First-principles data

Formula & Space group & Case & Functional & Remark & Result & observed \\
\hline
NbAs & P$\bar{6}$m2, No. 187 & Ta on the Nb site (Ta$_{Nb}$), substitution level 1/18 & DFT (PBE) & - & near-Fermi-level density of states (DOS, window half-width ≈ 0.4 eV) 0.286 states/eV per atom & - \\
MnFeNi & I4mm, No. 107 & - & SevenNet-l3i5 (machine-learned potential) & - & polycrystalline shear modulus in the Voigt-Reuss-Hill approximation 105.3 GPa; polycrystalline Young's modulus (Hill) 288.6 GPa; C$_{11}$ 566.2 GPa; C$_{12}$ 289.2 GPa; C$_{13}$ 331.2 GPa; C$_{33}$ 378.4 GPa & MnFeNi (alloy, Fm-3m): shear modulus 76.1 GPa (293 K) \\
Zr$_{2}$Si (101) & I4/mcm, No. 140 & slab thickness = 8.2 Å & AM05 & - & electron work function 2.9 eV & - \\
hexagonal Ce$_{2}$O$_{3}$ (0001) & - & slab thickness = 17.8 Å & MACE-MPA-0 (machine-learned potential) & - & surface energy per unit area 0.6 J/m2 & - \\
rocksalt InN (001) & Fm$\bar{3}$m, No. 225 & slab thickness = 9.3 Å & DFT (PBEsol) & doubtful & near-Fermi-level density of states (DOS, window half-width ≈ 0.2 eV) 0.065 states/eV per atom & - \\
AlGaN$_{2}$ (100) & P$\bar{4}$m2, No. 115 & slab thickness = 14.1 Å & r2SCAN+D3(BJ) & - & E$_{vac}$ − E$_{CBM}$ 3.3 eV & - \\
LuOF & R-3m & - & HSE06@PBE & - & theoretical minimum direct band gap 7.161 eV & - \\
Rb2Sn2O3 & R-3m & neutral Sn vacancy, 28-atom cell & HSE06 hybrid DFT & - & theoretical max. energy gap near E$_{F}$ 2.518 eV; theoretical highest occupied to lowest unoccupied eigenvalue gap 0.203 eV; total spin moment per cell 0.000 μ_B; maximum spin magnetic moment on a single atom 0.000 μ_B & - \\
ZnCr2O4 & I41/amd & - & DFT-LDA & - & maximum spin magnetic moment on a single atom 2.608 μ_B & - \\
PdNi & - & (110) film, about 9 Å thick ({100} on the underlying cubic axes), with Pt for the outermost Pd & r2SCAN meta-GGA & - & electron work function 5.3 eV & - \\
MgCdAl$_{2}$Ga$_{2}$O$_{8}$ & Imm2, No. 44 & - & DFT (PBEsol) & - & mixing enthalpy with respect to F$\bar{4}$3m MgCdGa$_{4}$O$_{8}$ and F$\bar{4}$3m MgCdAl$_{4}$O$_{8}$ 4.670 meV per atom & - \\
PdNiSi$_{2}$ (010) & P2$_{1}$/m, No. 11 & slab thickness = 6.8 Å & DFT (PBEsol) & - & theoretical energy band gap 0.0 eV & - \\
NiCuSi & F-43m & (110) surface, 7.6 Å film & DFT (PBEsol) & - & surface energy per unit area 1.6 J/m2 & - \\
SnGe3Se3Te & Pm & - & rev-vdW-DF2 & - & a-axis lattice constant 4.456 Å; unit-cell edge length b 4.042 Å; lattice parameter c 11.43 Å; interaxial angle β in the conventional cell 90.77 degrees & - \\
epsilon-Au$_{3}$In (100) & - & slab thickness = 4.7 Å & DFT-LDA & - & surface energy per unit area 0.9 J/m2 & - \\
monoclinic ZrO2 & P21/c & (001) surface, 7.8 Å film & HSE06@PBE & - & ionization potential 8.4 eV & - \\
Sn$_{5}$Si$_{4}$C$_{3}$ & Cm, No. 8 & - & DFT (PBE) & - & formation enthalpy 0.5 eV/atom & - \\
TaSi2 & Fddd & (001) surface, 10.8 Å film & DFT (PBEsol) & - & surface energy per unit area 2.5 J/m2 & - \\
Ge$_{2}$PbC$_{3}$ & P3m1, No. 156 & neutral Pb-on-Ge antisite defect (Pb$_{Ge}$) (site 2 of 2), 24-atom cell, chemical potentials of the pure elements & PET-OMat-S (machine-learned potential) & - & E$_{f}$ 1.8 eV & - \\
CdZnSe2 & P3m1 & (11-20) surface, 4.1 Å film & HSE06@PBE & - & E$_{vac}$ − E$_{CBM}$ 3.2 eV & - \\
TiSn$_{2}$S$_{3}$Se$_{3}$ & P3m1, No. 156 & - & DFT (PBEsol) & - & theoretical highest occupied to lowest unoccupied eigenvalue gap 0.164 eV & - \\
Zr & - & (111)-oriented film, ~10 Å thick & DFT (PBEsol) & - & a-axis lattice constant 3.157 Å; mean nearest-neighbour (NN) spacing 3.041 Å; geometric thickness (center to center of the outermost atoms) 7.488 Å & - \\
SnGeO$_{4}$ (100) & Cmmm, No. 65 & slab thickness = 12.9 Å & DFT (PBEsol) & - & E$_{vac}$ − E$_{CBM}$ 7.2 eV & - \\
WC-type NbN & P-6m2 & (11-20) surface, 8.9 Å film & DFT (PBE) & - & surface energy per unit area 2.9 J/m2 & - \\
Ag$_{2}$In$_{3}$ & P$\bar{3}$m1, No. 164 & - & DFT (PBE) & - & cell volume per atom 24 Å^3/atom & - \\
InGaTe$_{2}$ (11$\bar{2}$0) & R$\bar{3}$m, No. 166 & slab thickness = 4.2 Å & DFT (PBE) & - & theoretical energy band gap 0.4 eV & - \\
HfZrC$_{2}$ (10$\bar{1}$0) & R$\bar{3}$m, No. 166 & slab thickness = 3.8 Å & DFT (PBE) & - & theoretical minimum direct band gap 0.509 eV & - \\
Ni$_{5}$Cu & Cm, No. 8 & - & MACE-MPA-0 (machine-learned potential) & - & bulk modulus 180 GPa & - \\
Ti$_{2}$CN (100) & Pmmn, No. 59 & slab thickness = 6.0 Å & optB88-vdW & doubtful: it includes the strain energy of another functional's geometry & surface energy per unit area 3.5 J/m2 & - \\
B-phase VO$_{2}$ (001) & - & slab thickness = 12.3 Å & DFT (PBE) & - & mean nearest-neighbour (NN) spacing 1.810 Å; slab thickness between the outermost nuclei 10.54 Å; smallest interatomic separation 1.677 Å & - \\
In$_{4}$AlP$_{5}$ & Cm, No. 8 & - & HSE06 hybrid DFT & - & theoretical max. energy gap near E$_{F}$ 1.622 eV; theoretical highest occupied to lowest unoccupied eigenvalue gap 1.622 eV & Al0.2In0.8P (P63mc): band gap 1.8 eV (nanostructure, 300 K, broad cathodoluminescence peak assigned to the shell) \\
Sn$_{2}$Si$_{2}$Ge$_{3}$C & Fmm2, No. 42 & - & MACE-MPA-0 (machine-learned potential) & - & formation enthalpy 0.2 eV/atom & - \\